Crystal & Symmetry & Theory & Volume [Å³ per atom] & lab value \\
\hline
NaCl-type cesium chloride & - & CHGNet 0.3.0 (machine-learned potential) & 45.1 & volume 43.24 Å³/atom (diffraction) \\
ordered In0.6Ga0.4P & Imm2 & PBE & 24.1 & - \\
baddeleyite-type TiO2 & P21/c & PBE & 10.0 & volume 8.68 Å³/atom (diffraction) \\
BeZnGe2As2P2 & C2 & PET-MAD-S 1.6 (machine-learned potential) & 20.0 & - \\
ordered Hf0.25Zr0.75O2 & I-42m & PBEsol & 11.0 & - \\
SiSSe & P3m1 & PBE+D3(BJ) & 19.3 & - \\
ordered In0.2Ga0.8P & Imm2 & PET-OMAD-S (machine-learned potential) & 21.1 & - \\
tetragonal tungsten disilicide & I4/mmm & PBEsol & 13.3 & volume 13.48 Å³/atom (diffraction) \\
ordered AlP0.25As0.75 & Pmm2 & r2SCAN & 22.2 & - \\
InBP2 & P3m1 & MACE-MPA-0 (machine-learned potential) & 18.3 & - \\
La2ScAlO6 & R-3 & PBEsol & 11.9 & - \\
SiGeCOS & Cc & PBE & 17.3 & - \\
Sc2AlGaO6 & Cm & SevenNet-0 (machine-learned potential) & 11.9 & - \\
L12 AgAu3 & - & WC & 17.2 & - \\
CuInSnO4 & Imma & r2SCAN & 12.8 & - \\
TiOBr & Pmmn & PBE+D3(BJ) & 17.7 & volume 18.77 Å³/atom (diffraction) \\